First-principles data

Task: estimate the PET-OMAD-S (machine-learned potential) result for ScGa2 (P6/mmm).
Answer: lowest zone-center optical phonon frequency (negative if imaginary) 58.48 cm^-1

Q: What does PET-MAD-S 1.6 (machine-learned potential) give for aluminium selenide (#9) (biaxial ε∥ = -1%, (001) plane)?
A: The E_strained − E_unstrained is 1.234 meV atom⁻¹ and the average in-plane stress (tensile positive) is -0.783 GPa.

In experiments on unstrained AlB2 (hexagonal AlB2-type, P6/mmm), the highest zone-centre phonon is 980 cm⁻¹ (Raman scattering).
Task: estimate the DFT (LDA) result for AlB2 (P6/mmm) (-0.5% uniaxial strain along [0001]) (remark: without LO-TO splitting).
Answer: highest-frequency Γ mode without LO–TO splitting 1005 cm^-1

Q: What does r2SCAN+D3(BJ) give for RbNa2SbO4 (#121) (biaxial ε∥ = +2%, (001) plane)?
A: The static k value is 6.

Task: estimate the SevenNet-l3i5 (machine-learned potential) result for Cu2CdGeS2Se2 (Fmm2).
Answer: lowest zone-center optical phonon frequency (negative if imaginary) 48.61 cm^-1

Q: What does PET-OMAD-S (machine-learned potential) give for trinickel carbide (#167) (biaxial ε∥ = +2%, (10-10) plane)?
A: The E_strained − E_unstrained is 6.169 meV atom⁻¹ and the average in-plane stress (tensile positive) is 5.272 GPa.

Q: What does SevenNet-0 (machine-learned potential) give for tantalum(V) oxide (#65) (biaxial ε∥ = +1.2%, (100) plane)?
A: The E_strained − E_unstrained is 5.791 meV atom⁻¹ and the average in-plane stress (tensile positive) is 5.348 GPa.

Q: What does rSCAN give for K3SeH (#221)?
A: The atomic volume is 27 Å³/atom.